Calculated properties

Measurements on Ag (P63/mmc) find a = 2.93, c = 4.79 Å (diffraction). Measurements on Ag (phase not stated) find a density of 10.5 g/cm³ (293 K, cubic).
Q: What does PBE give for 2H-Ag?
A: The cell length a is 2.937 angstrom, the unit cell dimension c is 4.783 angstrom, the density is 10.03 g/cc, the mean distance to the closest neighbouring atom is 2.931 angstrom, the minimum first-shell distance around Ag is 2.931 angstrom and the maximum first-shell bond length around silver is 2.937 angstrom.

Task: estimate the PBE result for Al2SeS (space group Pmn21) (-0.8% uniaxial strain along [100]).
Answer: mean atomic volume 25.3 Å3/atom